DFT results

SrFe2As2 (Sr-122) [No. 139] was studied in PBE+D3, where its E_f equals -0.59 eV per atom.

diopside (CaMgSi2O6) [C2/c] was studied in r²SCAN+rVV10, where its volume equals 10.9 Å³/atom. When it is measured, the volume is 10.97 Å³/atom (diffraction).

Gd2O3 [Ia-3] was studied in PBE0, where its net spin moment equals 0.00 μB per atom.

rock-salt magnesium sulfide [No. 225] was studied in revPBE+D3, where its E_f equals -1.63 eV per atom. In experiments on it, the formation enthalpy is -346 kJ/mol (298.15 K).